crystal, symmetry, system, method, result, measured
Nb2TaMoP4, P-6m2, -, revPBE, computed band gap 0.00 eV, -
orthorhombic O4 Ru1 W1, "Cmmm, No. 65", at 8 GPa, PBEsol, density of states within about 0.2 eV of the Fermi level 0.447 states/eV per atom, -
orthorhombic GeSe, -, -4.5% uniaxial strain along [001], MS2, hole mass (harmonic mean over directions) 0.245 m_e, -
trigonal Be1 S4 Zn3, "P3m1, No. 156", "+2% biaxial strain in the (11-20) plane, other dimensions held", PBEsol+D3, hole mass (harmonic mean over directions) 0.489 m_e, -
orthorhombic ordered Ga₀.₂Al₀.₈Sb, "Imm2, No. 44", -1.5% biaxial strain in the (010) plane, HSE06@PBE, computed smallest direct gap 1.609 eV, "Ga0.2Al0.8Sb (alloy, F-43m): band gap = 1.49 eV (300 K, cast ingot, p-type 8.6e17 to 2.8e18 cm-3, optical)"
KBiTi2O6, P4/mmm, -, PBE, volume 12.2 Å³ per atom, -
3C-SiC, F-43m, +2.4% uniaxial strain along [001], PBEsol, lowest optical phonon at the zone centre (negative if imaginary) 773.1 cm⁻¹; mean electronic relative permittivity 7.115; long-wavelength refractive index (mean over directions) 2.667; birefringence (extraordinary less ordinary index) 0.025, "unstrained SiC (6-layer polytype, P63mc): size of the birefringence = 0.043 (at 589 nm, Thibault's sodium-light value); unstrained SiC (F-43m): electronic permittivity = 6.52; unstrained SiC (cubic, F-43m): refractive index = 2.65 (at 589 nm)"
NaFeMnO4, Imma, -0.75% uniaxial strain along [001], PBEsol, density of states within about 0.4 eV of the Fermi level 0.346 states/eV per atom; spin polarisation near the Fermi level -9.08 %; largest spin moment on one atom 3.835 μB, -
Pd3Fe, R-3m, on the lattice of Ni3Fe, WC, density of states within about 0.2 eV of the Fermi level 1.034 states/eV per atom; mean Fermi velocity 4.132 10⁵ m/s; spin polarisation near the Fermi level 18.40 %; largest spin moment on one atom 2.275 μB, "unstrained Pd3Fe (Cu3Au type, Pm-3m): ordered moment = 2.86 μB (for Fe)"
cubic As4 F6 Mn3 O6, "I4̄3m, No. 217", -, PBE+U, net magnetic moment 0.26 μB per atom, -
orthorhombic ordered Cd₀.₂₅Zn₀.₇₅S₀.₅Te₀.₅, "Cmm2, No. 35", -, r²SCAN, formation energy -0.68 eV per atom, -
cubic perovskite RbMnF₃, "Pm3̄m, No. 221", on the lattice of KMnF3, PBEsol, mean distance to the nearest neighbour 2.253 Å; mean distance from the Rb site to its 12 nearest neighbours 2.942 Å, -